BaY2O4 [Cmcm] / AM05 / calculated band gap 2.88 eV
rhombohedral KRb2YI6 [R-3, no. 148] / GGA-PBEsol / transverse speed of sound in a polycrystal 0.900 km/s / elastic Debye temperature 83.48 K
cubic rubidium telluride / HSE06+BSE / binding energy of the lowest direct exciton 0.562 eV / energy of the lowest bright exciton 2.295 eV
YScCu2 [P4/mmm] / HSEsol / density of states within about 0.2 eV of the Fermi level 0.476 states/eV per atom / mean Fermi velocity 5.855 10⁵ m/s
tetragonal B2NP [P-4m2, no. 115] / AM05 / lowest optical phonon at the zone centre (negative if imaginary) 397.7 cm⁻¹
BaPO3 [Fm-3m] / SCAN / mean electron effective mass 0.32 m_e
rhombohedral BaBi2ZrO6 [R-3, no. 148] / r2SCAN meta-GGA (remark: without LO-TO splitting) / highest zone-center phonon frequency 635 cm-1
orthorhombic InGaS3 [Cmc21, no. 36], -2% uniaxial strain along [100] / DFT-LDA / calculated band gap 1.64 eV; vs lab value: unstrained InGaS3 (P61): band gap 2.73 eV (imaging spectroscopic ellipsometry)
orthorhombic YTiB4 [Pmma, no. 51], 2 + 2 superlattice / r2SCAN meta-GGA / density 4.803 g/cm³ / mean distance to the nearest neighbour 2.019 Å / lattice constant a 3.148 Å / lattice constant b 3.560 Å / lattice constant c 11.11 Å / mean distance from Y to its 12 nearest neighbours 2.601 Å
rhombohedral LiFe2IO6 [R3, no. 146] / GGA-PBEsol / formation energy -1.10 eV/atom
trigonal Na2InScS4 [P-3m1, no. 164] / HSE06 hybrid DFT / bulk modulus 54 GPa
rhombohedral CsInS2 [R-3m, no. 166] / GGA-PBEsol (remark: doubtful) / hole mass (harmonic mean over directions) 0.690 m_e